{"formula": "Mg2CdZnO4", "sg": "P3m1", "case": "(11-20) surface, 6.7 Å film", "xc": "SCAN", "calculated direct gap E_g,dir [eV]": 1.933}
{"formula": "SiC", "sg": "P-6m2, No. 187", "case": "isolated sheet, 1 ML", "xc": "PBE0@PBE", "calculated direct gap E_g,dir [eV]": 4.070, "experimental value": "bulk SiC (3C, F-43m): smallest direct gap 6.0 eV (298 K)"}
{"formula": "cubic CsO4Cl", "case": "(001) slab, 12.1 Å slab", "xc": "PBE", "calculated direct gap E_g,dir [eV]": 5.283}
{"formula": "NaCl-type TlI", "xc": "PBE", "calculated direct gap E_g,dir [eV]": 2.208, "experimental value": "TlI (Cmcm): band gap 2.8 eV"}
{"formula": "K4BePAs", "sg": "R3m", "case": "(11-20) surface, 11.3 Å film", "xc": "LDA", "calculated direct gap E_g,dir [eV]": 0.584}
{"formula": "rutile SnO2", "sg": "P42/mnm", "case": "(001) surface, 9.7 Å film", "xc": "PBE+D3(BJ)", "calculated direct gap E_g,dir [eV]": 0.285, "experimental value": "SnO2 (P42/mnm): band gap 3.7 eV (n-type)"}
{"formula": "Sb2Se2Te", "sg": "R3m, No. 160", "case": "isolated sheet, 2L", "xc": "PBE0@PBE", "calculated direct gap E_g,dir [eV]": 1.088}
{"formula": "hafnium tin sulfide (HfSnS4)", "sg": "P2/m, No. 10", "case": "isolated sheet, 2L", "xc": "HSE06", "calculated direct gap E_g,dir [eV]": 1.797}
{"formula": "NaNCO", "sg": "R3m, No. 160", "case": "(11-20) slab, 5.2 Å slab", "xc": "LAK", "calculated direct gap E_g,dir [eV]": 4.900}
{"formula": "InAl2PAs2", "sg": "Imm2, No. 44", "xc": "PBE+D3", "calculated direct gap E_g,dir [eV]": 1.132}
{"formula": "orthorhombic tridymite (SiO2)", "sg": "C222_1, No. 20", "case": "(110) slab, 13.2 Å slab", "xc": "PBE+D3", "calculated direct gap E_g,dir [eV]": 1.454, "experimental value": "bulk SiO2 (P42/mnm): optical gap 8.75 eV (single crystal, 290 K, optical absorption threshold)"}
{"formula": "AgAlSSe", "sg": "Cc, No. 9", "case": "(010) slab, 8.2 Å slab", "xc": "HSE06", "calculated direct gap E_g,dir [eV]": 2.950}
{"formula": "In4GaP5", "sg": "R3m", "case": "(11-20) surface, 8.3 Å film", "xc": "r2SCAN", "calculated direct gap E_g,dir [eV]": 1.640, "experimental value": "bulk Ga0.2In0.8P (alloy, F-43m): band gap 1.54 eV (single crystal, 300 K, direct, absorption)"}
{"formula": "rutile TiO2", "sg": "P4_2/mnm, No. 136", "case": "(110) slab, 9.7 Å slab", "xc": "PBE0+D3(BJ)-ATM", "calculated direct gap E_g,dir [eV]": 3.655, "experimental value": "bulk TiO2 (rutile, P42/mnm): smallest direct gap 3.2 eV"}
{"formula": "Bi2OS2", "sg": "P4/nmm", "case": "sheet, 1 layer", "xc": "LDA", "calculated direct gap E_g,dir [eV]": 0.877, "experimental value": "bulk Bi2OS2 (tetragonal layered, CeOBiS2 type, P4/nmm): band gap 0.99 eV (powder, diffuse reflectance)"}
{"formula": "In3NPSb", "sg": "P3m1", "case": "(11-20) surface, 6.1 Å film", "xc": "r2SCAN", "calculated direct gap E_g,dir [eV]": 0.669}
{"formula": "hafnium oxide (HfO2)", "case": "(100)-oriented film, ca. 9 Å thick, outermost hafnium exchanged for titanium", "xc": "PBE", "calculated direct gap E_g,dir [eV]": 1.576}
{"formula": "gallium aluminum nitride (GaAlN2)", "sg": "P3m1, No. 156", "case": "(11-20) slab, 7.9 Å slab", "xc": "PBE+D4", "calculated direct gap E_g,dir [eV]": 2.190}
{"formula": "AgLiCl2", "sg": "R-3m", "case": "(10-10) surface, 5.4 Å film", "xc": "HSE06@PBE", "calculated direct gap E_g,dir [eV]": 3.986}
{"formula": "hexagonal Y2O3", "sg": "P-3m1, No. 164", "case": "(0001) slab, 17.7 Å slab", "xc": "revPBE", "calculated direct gap E_g,dir [eV]": 4.235, "experimental value": "bulk Y2O3 (cubic, Ia-3): band gap 5.6 eV"}
{"formula": "brucite (MgH2O2)", "case": "isolated sheet, 3L", "xc": "HSE06@PBE", "calculated direct gap E_g,dir [eV]": 5.029}
{"formula": "PbSn3O4", "sg": "Pmm2", "xc": "PBE+D3(BJ)", "calculated direct gap E_g,dir [eV]": 1.806}
{"formula": "Sb2SeTe2", "sg": "R3m, No. 160", "case": "isolated sheet, 1 ML", "xc": "r2SCAN+D4", "calculated direct gap E_g,dir [eV]": 0.975, "experimental value": "bulk Sb2SeTe2 (alloy, R-3m): band gap 0.38 eV (4.2 K, infrared transmission)"}
{"formula": "barium strontium oxide (BaSrO2)", "sg": "R-3m, No. 166", "case": "(11-20) slab, 7.6 Å slab", "xc": "HSE06@PBE", "calculated direct gap E_g,dir [eV]": 3.083}
{"formula": "tungsten molybdenum sulfide (WMoS4)", "sg": "C2/m, No. 12", "case": "isolated sheet, 2L", "xc": "HSE06@PBE", "calculated direct gap E_g,dir [eV]": 2.166, "experimental value": "bulk Mo0.5W0.5S2 (alloy, P63/mmc): smallest direct gap 1.86 eV (300 K, A exciton transition energy, exciton binding not added)"}
{"formula": "Sb2S3", "sg": "C2/m, No. 12", "case": "isolated sheet, 1 ML", "xc": "r2SCAN+D3(BJ)", "calculated direct gap E_g,dir [eV]": 1.581, "experimental value": "bulk Sb2S3 (Pnma): smallest direct gap 1.72 eV (single crystal, direct, optical absorption)"}
{"formula": "orthorhombic GeS", "sg": "Pnma", "case": "sheet, 2 layers", "xc": "HSE06@PBE", "calculated direct gap E_g,dir [eV]": 2.274, "experimental value": "bulk GeS (Pnma): smallest direct gap 1.59 eV (single crystal, 295 K, photoreflectance)"}
{"formula": "Al2BAs3", "sg": "P3m1, No. 156", "case": "(11-20) slab, 5.7 Å slab", "xc": "HSE06@PBE", "remark": "doubtful: the step to a band edge, which was taken from another method's bands, may not hold here", "calculated direct gap E_g,dir [eV]": 0.742}
{"formula": "indium phosphide (InP)", "case": "(110) slab, 16.9 Å slab", "xc": "r2SCAN", "calculated direct gap E_g,dir [eV]": 1.342, "experimental value": "InP (F-43m): band gap 1.3 eV (p-type)"}
{"formula": "Si", "case": "(001) slab, 13.7 Å slab, dangling bonds saturated with H", "xc": "HSEsol", "calculated direct gap E_g,dir [eV]": 1.614, "experimental value": "bulk Si (Fd-3m): smallest direct gap 3.37 eV (298 K)"}
{"formula": "gallium aluminum phosphide (GaAl2P3)", "sg": "P3m1, No. 156", "case": "(11-20) slab, 7.8 Å slab", "xc": "HSE06@PBE", "calculated direct gap E_g,dir [eV]": 2.312}
{"formula": "gallium aluminum oxide (GaAlO3)", "sg": "R3m, No. 160", "case": "(11-20) slab, 10.8 Å slab", "xc": "TPSS", "calculated direct gap E_g,dir [eV]": 2.548, "experimental value": "GaAlO3 (alloy, R-3c): band gap 6.45 eV (film, XPS energy-loss onset)"}